Relaxed structures from a DFT study of P on O's site in ZrSiO4 (I41/amd)

They can include metastable forms and reference structures, such as a clean host or a free molecule. Learned potentials proposed many of the starting structures, and made any amorphous part.

A periodic cell (O167PSi42Zr42, charge +3), relaxed in r2SCAN with forces of up to 0.15 eV/Å left:
252
Lattice="-13.2452 0 5.988 -6.6226 -13.2452 0 3.3113 3.3113 14.9701" pbc="T T T"
O -4.538 -8.3 0.321
Si -3.308 -5.025 0.74
O -6.621 -10.474 1.129
O -9.322 -12.871 1.645
P -1.076 0.046 1.653
O -3.312 -6.226 1.823
O -3.323 -3.807 1.84
Si -6.62 -4.958 2.25
Zr -3.449 -1.821 2.251
Si -6.747 -11.355 2.458
O -7.837 -8.32 2.693
O -5.414 -8.298 2.665
O -5.425 -1.651 2.669
O -1.232 -1.229 2.726
O -11.97 -11.645 3.295
O -5.396 -4.954 3.317
O -7.841 -4.948 3.317
O -5.444 -11.559 3.351
O -7.905 -11.192 3.562
Zr -9.928 -4.949 3.735
Si -6.656 -1.647 3.747
Si -6.612 -8.253 3.767
Zr -3.318 -5.022 3.767
Zr -9.975 -11.48 3.92
O -9.911 -2.865 4.147
O -3.268 -2.846 4.139
O -3.352 -0.4 4.097
O -10 -9.444 4.21
O -3.32 -7.079 4.166
O -9.923 -7.029 4.168
O -13.223 -9.536 4.808
O -13.251 -7.106 4.806
O -6.626 -7.016 4.809
O -6.621 -2.865 4.809
O -6.63 -0.425 4.808
O 0.066 -0.348 4.844
O -6.548 -9.434 4.887
Zr -13.247 -5.069 5.198
Zr -6.631 -4.949 5.244
Si -9.869 -1.645 5.21
Si -3.3 -1.602 5.213
Zr -13.279 -11.603 5.264
Si -9.942 -8.216 5.273
Zr -6.613 -11.51 5.367
O -2.091 -4.955 5.647
O -17.822 -11.664 5.676
O -15.365 -11.592 5.66
O -11.176 -11.556 5.718
O -11.171 -4.956 5.665
O -8.725 -4.945 5.664
O -4.525 -4.95 5.654
O -8.747 -11.599 5.76
O -15.339 -8.31 6.309
O -8.712 -8.256 6.325
O -4.52 -8.262 6.325
O -11.159 -8.236 6.339
O -11.108 -1.656 6.266
O -8.682 -1.645 6.311
O -4.518 -1.628 6.284
O -2.078 -1.584 6.279
Zr -13.124 -1.901 6.534
Si -16.584 -11.609 6.735
Zr -13.246 -8.316 6.748
Si -9.945 -4.955 6.736
Si -3.306 -4.948 6.729
Zr -6.594 -1.655 6.741
Si -9.97 -11.577 6.818
Zr -6.613 -8.234 6.761
O -13.267 -10.387 7.17
O -6.629 -10.348 7.213
O -13.249 -6.233 7.15
O -6.621 -6.162 7.162
O -13.279 -3.81 7.167
O -6.616 -3.732 7.161
O -6.632 0.432 7.167
O -0.006 0.458 7.202
O -16.591 -10.39 7.805
O -9.934 -6.167 7.817
O -3.304 -6.168 7.795
O -9.96 -3.726 7.8
O -3.303 -3.722 7.792
O -9.957 0.422 7.809
O -9.96 -10.349 7.861
O -3.358 0.443 7.862
Si -13.257 -11.601 8.25
Zr -16.55 -8.308 8.232
Zr -3.297 -8.267 8.209
Si -13.253 -5.039 8.24
Si -6.619 -4.947 8.239
Zr -9.887 -1.654 8.235
Zr -3.307 -1.643 8.243
Si -6.634 -11.576 8.281
Zr -9.933 -8.26 8.262
O -12.076 -1.562 8.556
O -14.468 -8.295 8.664
O -12.027 -8.285 8.668
O -7.837 -8.266 8.669
O -5.394 -8.266 8.665
O -7.833 -1.654 8.666
O -5.396 -1.655 8.654
O -1.216 -1.65 8.653
O -14.484 -11.599 9.309
O -12.041 -11.586 9.323
O -14.478 -4.999 9.297
O -12.032 -4.983 9.301
O -5.399 -4.957 9.307
O -7.842 -4.947 9.306
O -1.232 1.663 9.342
O 1.215 1.664 9.333
Zr -16.555 -11.594 9.739
Si -13.247 -8.284 9.738
Si -6.615 -8.276 9.733
Zr -9.927 -4.964 9.732
Zr -3.303 -4.948 9.71
Si -6.608 -1.655 9.737
Si 0.002 -1.654 9.732
Zr -9.947 -11.577 9.772
Si -13.141 -1.544 9.767
O -3.289 -7.04 10.117
O -9.964 -2.862 10.136
O -3.31 -2.864 10.149
O -9.962 -0.439 10.15
O -16.565 -9.511 10.156
O -9.919 -9.485 10.183
O -9.92 -7.048 10.172
O -3.303 -0.427 10.173
O -13.291 -2.826 10.708
O -13.244 -9.497 10.814
O -6.618 -9.493 10.819
O -13.246 -7.053 10.801
O -6.618 -7.061 10.812
O -6.615 -2.875 10.808
O -6.615 -0.436 10.806
O 0.004 -0.439 10.808
Si -16.555 -8.294 11.232
Si -9.919 -8.266 11.248
Si -3.29 -8.266 11.16
Zr -13.241 -4.967 11.215
Zr -6.617 -4.961 11.227
Si -9.942 -1.656 11.229
Si -3.31 -1.653 11.232
Zr -0.002 1.643 11.242
Zr -6.624 1.655 11.234
O -15.339 -11.602 11.646
O -11.151 -4.953 11.646
O -8.708 -4.961 11.648
O -4.525 -4.957 11.647
O -2.082 -4.941 11.637
O 2.093 1.673 11.644
O -17.773 -11.579 11.663
O -4.528 1.661 11.666
O -2.081 1.679 11.681
O -4.5 -8.265 12.248
O -15.329 -8.284 12.292
O -11.137 -8.264 12.317
O -8.697 -8.276 12.332
O -11.169 -1.664 12.292
O -8.72 -1.659 12.293
O -4.527 -1.657 12.308
O -2.092 -1.664 12.309
Zr -13.235 -8.273 12.719
Zr -6.614 -8.293 12.686
Si -9.928 -4.966 12.72
Si -3.3 -4.923 12.703
Zr -6.622 -1.66 12.723
Zr -0.005 -1.678 12.718
Zr -13.247 -1.633 12.748
Si -9.925 1.653 12.728
Si -3.309 1.667 12.735
O -13.244 -10.368 13.146
O -13.238 -6.169 13.13
O -13.249 -3.729 13.113
O -6.626 0.432 13.143
O -0.029 0.418 13.148
O -6.542 -10.378 13.203
O -6.616 -6.217 13.167
O -6.607 -3.764 13.155
O -16.551 -10.371 13.793
O -9.935 -10.365 13.814
O -9.914 -6.187 13.796
O -3.279 -6.157 13.77
O -9.924 -3.75 13.795
O -3.311 -3.739 13.812
O -9.937 0.431 13.798
O -3.304 0.447 13.807
Zr -3.249 -8.188 14.049
Zr -9.93 -8.273 14.235
Si -6.61 -4.982 14.225
Si -13.24 -4.948 14.201
Zr -9.93 -1.663 14.22
Zr -3.314 -1.646 14.219
Si 0.017 1.613 14.236
Si -6.633 1.654 14.207
O -14.447 -8.267 14.631
O -12.004 -8.273 14.64
O -5.288 -8.205 14.612
O -12.028 -1.654 14.644
O -7.84 -1.667 14.64
O -5.397 -1.652 14.647
O -7.773 -8.363 14.702
O -1.219 -1.675 14.652
O -12.019 -4.953 15.275
O -7.82 -4.987 15.309
O -5.389 -5.011 15.308
O -14.455 -4.948 15.277
O 1.218 1.434 15.332
O -7.844 1.652 15.284
O -5.412 1.651 15.283
O -1.205 1.688 15.326
Si -13.231 -8.272 15.702
Si -6.512 -8.182 15.659
Zr -9.932 -4.967 15.706
Zr -3.301 -4.938 15.726
Si -6.622 -1.657 15.711
Zr -9.934 1.653 15.696
Zr -3.355 1.656 15.698
O -16.536 -9.495 16.108
O -9.922 -9.509 16.149
O -9.896 -7.069 16.141
O -9.932 -2.884 16.13
O -9.928 -0.437 16.15
O -3.295 -0.43 16.142
O -3.317 -2.879 16.156
O -13.224 -9.491 16.777
O -13.221 -7.057 16.78
O -13.245 -2.875 16.791
O -6.603 -2.882 16.783
O -6.634 -0.44 16.785
O -6.608 -7.126 16.851
Si -9.901 -8.285 17.215
Zr -13.241 -4.966 17.198
Zr -6.627 -4.939 17.225
Si -9.931 -1.669 17.205
Zr -6.627 1.656 17.189
O -11.15 -5 17.63
O -8.706 -4.98 17.635
O -8.701 1.694 17.614
O -4.538 1.658 17.625
O -15.314 -8.255 18.233
O -11.119 -8.27 18.291
O -11.149 -1.688 18.285
O -8.711 -1.702 18.279
Zr -13.203 -8.281 18.677
Si -9.931 -5.011 18.699
Si -9.921 1.678 18.666
O -13.263 -6.213 19.137
O -13.239 -3.767 19.136
O -6.586 2.886 19.116
O -9.888 0.391 19.684
O -9.91 2.866 19.792
Si -13.247 -4.989 20.205
O -12.017 -1.681 20.636

A periodic cell (O167PSi42Zr42, atomic moments summing to 0.5 μB), relaxed in r2SCAN:
252
Lattice="-13.2452 0 5.988 -6.6226 -13.2452 0 3.3113 3.3113 14.9701" pbc="T T T"
O -4.531 -8.257 0.326
Si -3.31 -4.978 0.744
O -6.661 -10.166 1.214
P -6.483 -12.891 1.254
O -9.856 -12.806 1.825
O -3.31 -6.193 1.82
O -3.31 -3.76 1.818
Zr -3.295 -1.667 2.244
Si -6.622 -4.919 2.255
Si -6.622 -11.214 2.427
O -7.85 -8.201 2.702
O -5.4 -8.221 2.703
O -1.231 -1.813 2.668
O -5.394 -1.645 2.672
O -12.022 -11.602 3.314
O -7.845 -4.942 3.319
O -5.403 -4.939 3.322
O -7.866 -11.32 3.448
O -5.387 -11.245 3.468
Zr -9.934 -4.975 3.736
Zr -3.318 -4.966 3.745
Si -6.618 -1.653 3.737
Zr -9.941 -11.579 3.765
Si -6.626 -8.217 3.769
O -9.916 -2.885 4.148
O -9.96 -9.492 4.176
O -9.953 -7.057 4.177
O -3.31 -7.05 4.176
O -3.329 -2.878 4.172
O -3.288 -0.436 4.161
O 0.006 -0.419 4.743
O -13.249 -9.545 4.805
O -13.247 -7.12 4.806
O -6.618 -7.002 4.838
O -6.628 -2.867 4.815
O -6.621 -0.439 4.815
O -6.647 -9.415 4.877
Zr -13.256 -11.619 5.246
Si -9.946 -8.276 5.249
Zr -13.248 -5.084 5.207
Si -9.937 -1.675 5.23
Si -3.313 -1.653 5.238
Zr -6.628 -11.552 5.298
Zr -6.626 -4.945 5.251
O -17.768 -11.517 5.621
O -15.341 -11.621 5.682
O -11.166 -11.598 5.671
O -8.729 -11.607 5.701
O -11.163 -4.987 5.661
O -8.722 -4.97 5.664
O -4.535 -4.957 5.668
O -2.095 -4.962 5.666
O -15.338 -8.3 6.31
O -11.166 -8.298 6.32
O -8.729 -8.265 6.324
O -4.526 -8.275 6.317
O -11.164 -1.757 6.289
O -8.724 -1.643 6.311
O -4.535 -1.65 6.309
O -2.098 -1.648 6.314
Zr -13.262 -1.988 6.644
Si -16.581 -11.581 6.733
Zr -13.251 -8.353 6.739
Zr -6.629 -8.255 6.75
Si -9.941 -4.983 6.735
Si -3.314 -4.964 6.736
Zr -6.63 -1.66 6.739
Si -9.955 -11.598 6.754
O -13.25 -3.94 7.145
O -13.253 -10.41 7.167
O -6.632 -10.372 7.177
O -13.246 -6.311 7.175
O -6.627 -6.175 7.173
O -6.633 -3.742 7.169
O -6.623 0.412 7.17
O -0.008 0.428 7.158
O -16.559 -10.368 7.813
O -9.951 -10.377 7.822
O -9.947 -6.2 7.809
O -3.315 -6.184 7.805
O -9.926 -3.769 7.814
O -3.313 -3.746 7.811
O -10.038 0.438 7.805
O -3.341 0.431 7.825
Si -13.254 -11.621 8.246
Zr -16.561 -8.278 8.244
Zr -9.941 -8.285 8.24
Zr -3.31 -8.282 8.222
Si -6.626 -4.961 8.243
Zr -9.955 -1.679 8.231
Zr -3.317 -1.656 8.236
Si -0.006 1.642 8.238
Si -13.247 -5.114 8.26
O -14.47 -8.313 8.665
O -12.028 -8.324 8.673
O -7.847 -8.281 8.661
O -5.404 -8.28 8.66
O -12.001 -1.869 8.68
O -7.855 -1.655 8.658
O -5.411 -1.666 8.658
O -1.224 -1.66 8.652
O -14.48 -11.614 9.305
O -12.037 -11.603 9.318
O -14.468 -5.03 9.316
O -12.027 -5.031 9.317
O -7.843 -4.971 9.313
O -5.403 -4.961 9.308
O -1.225 1.639 9.307
O 1.219 1.642 9.296
Si -13.252 -8.305 9.739
Si -6.625 -8.284 9.731
Zr -9.93 -4.975 9.734
Zr -3.31 -4.965 9.722
Si -13.243 -1.696 9.71
Si -6.633 -1.663 9.728
Si -0.003 -1.666 9.722
Zr -3.317 1.653 9.736
Zr -16.561 -11.578 9.755
O -3.311 -7.061 10.13
O -9.973 -0.441 10.142
O -16.522 -9.49 10.17
O -9.925 -9.504 10.165
O -9.932 -7.067 10.157
O -9.901 -2.889 10.166
O -3.313 -2.872 10.155
O -3.315 -0.434 10.154
O -13.255 -9.518 10.816
O -6.629 -9.507 10.798
O -13.248 -7.081 10.808
O -6.629 -7.063 10.803
O -13.268 -2.879 10.838
O -6.631 -2.879 10.803
O -6.628 -0.443 10.801
O 0.003 -0.449 10.797
Si -16.549 -8.269 11.236
Si -9.93 -8.282 11.233
Si -3.313 -8.288 11.188
Zr -13.248 -4.977 11.24
Zr -6.623 -4.971 11.229
Si -9.939 -1.657 11.222
Si -3.315 -1.651 11.225
Zr -6.623 1.643 11.234
Zr 0.002 1.644 11.217
O -4.53 -4.946 11.641
O -2.09 -4.948 11.64
O -17.772 -11.621 11.688
O -15.335 -11.605 11.654
O -11.153 -4.97 11.652
O -8.712 -4.986 11.654
O -4.53 1.657 11.654
O -2.089 1.657 11.65
O -4.542 -8.276 12.247
O -15.333 -8.269 12.311
O -11.15 -8.282 12.303
O -8.711 -8.278 12.307
O -11.158 -1.662 12.296
O -8.719 -1.64 12.296
O -4.535 -1.64 12.296
O -2.093 -1.643 12.295
Zr -13.241 -8.287 12.728
Zr -6.624 -8.283 12.722
Si -9.933 -4.976 12.721
Si -3.31 -4.92 12.709
Zr -13.251 -1.663 12.712
Zr -6.627 -1.661 12.72
Zr -0.005 -1.667 12.714
Si -9.921 1.64 12.738
Si -3.307 1.667 12.72
O -6.607 -10.38 13.143
O -13.241 -6.191 13.146
O -6.626 -3.749 13.143
O -6.616 0.429 13.148
O -0.012 0.423 13.136
O -13.24 -10.377 13.151
O -6.611 -6.187 13.151
O -13.246 -3.752 13.157
O -16.542 -10.379 13.795
O -9.928 -10.361 13.794
O -9.934 -6.193 13.797
O -3.31 -6.12 13.791
O -9.928 -3.755 13.788
O -3.31 -3.691 13.773
O -9.912 0.423 13.811
O -3.305 0.452 13.795
Zr -3.309 -8.207 14.109
Zr -9.926 -8.278 14.225
Si -13.244 -4.974 14.222
Si -6.62 -4.965 14.221
Zr -9.936 -1.671 14.217
Zr -3.312 -1.616 14.217
Si -6.614 1.648 14.22
Si -0.005 1.641 14.209
O -14.459 -8.284 14.646
O -12.019 -8.285 14.646
O -5.392 -8.251 14.623
O -12.028 -1.667 14.639
O -7.841 -1.672 14.639
O -5.401 -1.652 14.644
O -1.218 -1.651 14.642
O -7.83 -8.294 14.658
O -14.464 -4.98 15.292
O -12.024 -4.975 15.292
O -7.841 -4.974 15.29
O -5.404 -4.931 15.295
O -7.833 1.646 15.289
O 1.221 1.585 15.271
O -5.394 1.651 15.291
O -1.214 1.67 15.292
Si -13.24 -8.286 15.717
Si -6.594 -8.275 15.718
Zr -9.93 -4.979 15.71
Zr -3.311 -4.863 15.705
Si -6.623 -1.662 15.713
Zr -9.929 1.633 15.707
Zr -3.306 1.673 15.717
O -16.556 -9.514 16.121
O -9.933 -9.497 16.143
O -9.934 -7.065 16.145
O -9.933 -2.901 16.127
O -3.308 -2.815 16.143
O -9.935 -0.466 16.139
O -3.31 -0.397 16.147
O -13.238 -9.507 16.788
O -13.236 -7.066 16.789
O -6.613 -7.054 16.79
O -13.254 -2.886 16.782
O -6.62 -2.878 16.791
O -6.628 -0.442 16.783
Si -9.933 -8.282 17.219
Zr -13.245 -4.974 17.211
Zr -6.617 -4.966 17.221
Si -9.935 -1.689 17.204
Zr -6.622 1.648 17.207
O -11.154 -4.995 17.633
O -8.712 -4.993 17.632
O -11.156 1.603 17.601
O -8.711 1.605 17.607
O -4.527 1.667 17.639
O -15.33 -8.276 18.237
O -11.153 -8.292 18.291
O -11.158 -1.72 18.273
O -8.716 -1.713 18.277
Zr -13.242 -8.283 18.706
Si -9.933 -5.021 18.698
Si -9.936 1.615 18.673
O -13.241 -6.187 19.129
O -13.247 -3.753 19.133
O -6.651 2.867 19.14
O -9.943 0.336 19.701
O -9.944 2.83 19.713
Si -13.247 -4.971 20.209
O -12.023 -1.684 20.627

A periodic cell (O167PSi42Zr42, charge +2, atomic moments summing to 0.6 μB), relaxed in r2SCAN with forces of up to 0.12 eV/Å left:
252
Lattice="-13.2452 0 5.988 -6.6226 -13.2452 0 3.3113 3.3113 14.9701" pbc="T T T"
O -4.529 -8.277 0.319
Si -3.306 -5.029 0.737
O -6.559 -10.324 1.147
P -7.579 -12.987 1.421
O -9.245 -12.84 1.598
O -3.303 -6.229 1.822
O -3.326 -3.815 1.832
Zr -3.343 -1.819 2.237
Si -6.618 -4.947 2.253
Si -6.717 -11.279 2.422
O -7.838 -8.298 2.694
O -5.404 -8.26 2.675
O -1.265 -1.739 2.708
O -5.392 -1.64 2.668
O -11.966 -11.658 3.295
O -5.434 -11.53 3.342
O -5.397 -4.966 3.32
O -7.841 -4.946 3.318
O -7.892 -11.191 3.525
Zr -9.928 -4.952 3.742
Si -6.62 -1.652 3.74
Si -6.61 -8.249 3.766
Zr -3.316 -5.013 3.766
Zr -9.953 -11.5 3.9
O -3.298 -0.412 4.083
O -9.993 -9.456 4.204
O -3.307 -7.079 4.171
O -9.925 -7.038 4.167
O -9.92 -2.872 4.16
O -3.337 -2.875 4.16
O -13.22 -9.545 4.805
O -13.245 -7.112 4.807
O -6.631 -7.023 4.821
O -6.611 -2.869 4.81
O -6.626 -0.432 4.81
O -0.025 -0.394 4.775
O -6.548 -9.444 4.873
Zr -13.243 -5.064 5.208
Zr -6.625 -4.953 5.247
Si -9.901 -1.653 5.227
Si -3.307 -1.617 5.204
Zr -13.275 -11.614 5.261
Zr -6.611 -11.552 5.327
Si -9.94 -8.23 5.268
O -17.832 -11.659 5.692
O -15.369 -11.599 5.662
O -11.167 -11.574 5.705
O -8.738 -11.599 5.741
O -11.162 -4.978 5.664
O -8.719 -4.953 5.668
O -4.527 -4.972 5.662
O -2.091 -4.962 5.657
O -15.332 -8.316 6.307
O -11.157 -8.251 6.336
O -8.71 -8.266 6.321
O -4.517 -8.267 6.325
O -11.133 -1.662 6.289
O -8.699 -1.649 6.315
O -4.524 -1.607 6.282
O -2.088 -1.622 6.277
Zr -13.175 -1.928 6.635
Si -16.587 -11.609 6.74
Zr -13.243 -8.329 6.745
Si -9.94 -4.966 6.739
Si -3.307 -4.961 6.734
Zr -6.605 -1.662 6.736
Si -9.959 -11.584 6.803
Zr -6.611 -8.254 6.754
O -13.259 -10.399 7.167
O -6.618 -10.369 7.189
O -13.252 -6.268 7.164
O -6.622 -6.175 7.165
O -13.255 -3.871 7.153
O -6.617 -3.741 7.161
O -6.635 0.425 7.167
O 0.004 0.437 7.173
O -16.583 -10.387 7.805
O -9.955 -10.358 7.85
O -9.93 -6.181 7.817
O -3.3 -6.18 7.803
O -9.956 -3.741 7.805
O -3.311 -3.735 7.796
O -9.959 0.424 7.816
O -3.342 0.437 7.85
Zr -16.551 -8.306 8.235
Zr -3.296 -8.279 8.216
Si -6.62 -4.959 8.238
Zr -9.919 -1.661 8.239
Zr -3.309 -1.65 8.228
Si -13.252 -11.609 8.251
Zr -9.93 -8.27 8.257
Si -13.251 -5.072 8.251
Si 0.001 1.649 8.258
O -5.401 -1.659 8.649
O -1.217 -1.661 8.645
O -12.067 -1.627 8.595
O -14.466 -8.312 8.667
O -12.024 -8.303 8.671
O -7.836 -8.28 8.662
O -5.39 -8.278 8.661
O -7.841 -1.66 8.662
O -14.478 -11.602 9.311
O -12.033 -11.597 9.321
O -14.473 -5.007 9.309
O -12.027 -5.008 9.308
O -7.842 -4.956 9.306
O -5.4 -4.964 9.306
O -1.219 1.649 9.323
O 1.224 1.648 9.321
Zr -16.553 -11.599 9.738
Si -13.244 -8.298 9.739
Si -6.613 -8.284 9.724
Zr -9.93 -4.968 9.734
Zr -3.306 -4.958 9.715
Si -6.615 -1.658 9.73
Si 0.001 -1.664 9.722
Si -13.238 -1.647 9.729
Zr -3.312 1.66 9.761
O -3.288 -7.052 10.127
O -9.956 -2.872 10.146
O -3.312 -2.87 10.146
O -9.953 -0.442 10.149
O -16.562 -9.514 10.159
O -9.918 -9.493 10.179
O -9.918 -7.057 10.169
O -3.302 -0.433 10.164
O -13.241 -9.511 10.816
O -6.614 -9.499 10.809
O -13.244 -7.07 10.805
O -6.618 -7.067 10.802
O -13.211 -2.866 10.794
O -6.616 -2.876 10.804
O -6.618 -0.44 10.802
O 0.007 -0.448 10.798
Si -16.551 -8.296 11.233
Si -9.92 -8.274 11.245
Si -3.287 -8.279 11.174
Zr -13.237 -4.974 11.23
Zr -6.62 -4.961 11.224
Si -9.941 -1.658 11.228
Si -3.309 -1.656 11.226
Zr -6.618 1.647 11.237
Zr 0.012 1.639 11.231
O -15.335 -11.604 11.649
O -8.71 -4.962 11.646
O -4.527 -4.958 11.645
O -2.083 -4.942 11.635
O -17.769 -11.603 11.659
O -11.148 -4.974 11.654
O 2.103 1.649 11.654
O -4.52 1.654 11.664
O -2.075 1.678 11.666
O -15.326 -8.292 12.297
O -11.138 -8.274 12.316
O -8.7 -8.278 12.327
O -4.504 -8.277 12.25
O -8.716 -1.663 12.293
O -4.526 -1.652 12.303
O -2.09 -1.666 12.3
O -11.16 -1.647 12.298
Zr -13.235 -8.285 12.722
Zr -6.617 -8.281 12.681
Si -9.925 -4.974 12.723
Si -3.301 -4.927 12.701
Zr -13.247 -1.658 12.718
Zr -6.621 -1.659 12.721
Zr -0.003 -1.675 12.712
Si -9.923 1.645 12.729
Si -3.298 1.665 12.73
O -13.237 -6.187 13.141
O -6.647 -6.193 13.14
O -13.246 -3.748 13.14
O -6.617 0.429 13.148
O -0.043 0.42 13.13
O -13.234 -10.375 13.152
O -6.54 -10.367 13.187
O -6.606 -3.751 13.154
O -16.55 -10.378 13.793
O -9.923 -10.366 13.809
O -9.91 -6.195 13.799
O -3.276 -6.155 13.765
O -9.925 -3.756 13.795
O -3.311 -3.729 13.798
O -9.924 0.427 13.803
O -3.285 0.448 13.805
Zr -3.277 -8.199 14.077
Zr -9.93 -8.28 14.236
Si -13.239 -4.968 14.214
Si -6.614 -4.974 14.218
Zr -9.932 -1.665 14.218
Zr -3.309 -1.636 14.215
Si -6.617 1.649 14.218
Si 0.018 1.621 14.214
O -14.447 -8.28 14.637
O -12.005 -8.28 14.647
O -5.349 -8.07 14.555
O -12.025 -1.666 14.639
O -7.837 -1.667 14.642
O -1.216 -1.682 14.646
O -5.394 -1.648 14.648
O -7.795 -8.376 14.709
O -14.456 -4.968 15.287
O -12.018 -4.974 15.287
O -7.822 -4.987 15.306
O -5.393 -5.001 15.299
O 1.236 1.44 15.276
O -7.832 1.648 15.293
O -5.396 1.647 15.291
O -1.18 1.704 15.323
Si -13.231 -8.281 15.71
Si -6.527 -8.167 15.651
Zr -9.929 -4.975 15.709
Zr -3.296 -4.909 15.712
Si -6.618 -1.657 15.713
Zr -9.924 1.643 15.71
Zr -3.319 1.66 15.71
O -16.531 -9.506 16.116
O -9.929 -9.507 16.149
O -9.898 -7.071 16.148
O -9.931 -2.893 16.134
O -9.925 -0.448 16.146
O -3.286 -0.421 16.146
O -3.317 -2.857 16.15
O -13.222 -9.499 16.786
O -13.224 -7.067 16.789
O -13.244 -2.883 16.786
O -6.604 -2.882 16.785
O -6.626 -0.443 16.791
O -6.63 -7.121 16.851
Si -9.901 -8.29 17.22
Zr -13.242 -4.974 17.205
Zr -6.621 -4.942 17.222
Si -9.929 -1.675 17.206
Zr -6.618 1.648 17.204
O -11.147 -5.004 17.635
O -8.703 -4.983 17.635
O -8.697 1.665 17.626
O -4.521 1.654 17.632
O -15.316 -8.269 18.25
O -11.119 -8.278 18.296
O -11.147 -1.691 18.283
O -8.709 -1.704 18.28
Zr -13.213 -8.289 18.69
Si -9.926 -5.015 18.701
Si -9.913 1.656 18.695
O -13.264 -6.215 19.142
O -13.232 -3.769 19.131
O -6.601 2.878 19.128
O -9.886 0.377 19.72
O -9.903 2.861 19.793
Si -13.242 -4.988 20.206
O -12.017 -1.69 20.63
